Calculated properties

Within HSE06, Mg2MnSe3 (Imm2) is found to have a calculated VBM–CBM gap of 2.8 eV.
Within HSE06+D3, C2HgN2O2 (Cmce) is found to have a calculated smallest direct gap of 5.068 eV. When C2HgN2O2 (Cmce) is measured, the optical gap is 4.4 eV (optical measurement).